Calculated properties

When B2 PdAl [Pm-3m] is calculated with LDA, the V/N is 13.7 Å^3/atom.
When MgZn₂Cl₆ [C2/m] is calculated with rVV10, the V/N is 21.8 Å^3/atom.
When Nb₂WAl [Fm-3m] is calculated with rev-vdW-DF2, the V/N is 16.8 Å^3/atom.
When GaAs (F-43m) is measured, the volume is 22.59 Å³/atom (diffraction). When WZ gallium monoarsenide is calculated with GFN1-xTB (tight binding), the V/N is 24.1 Å^3/atom.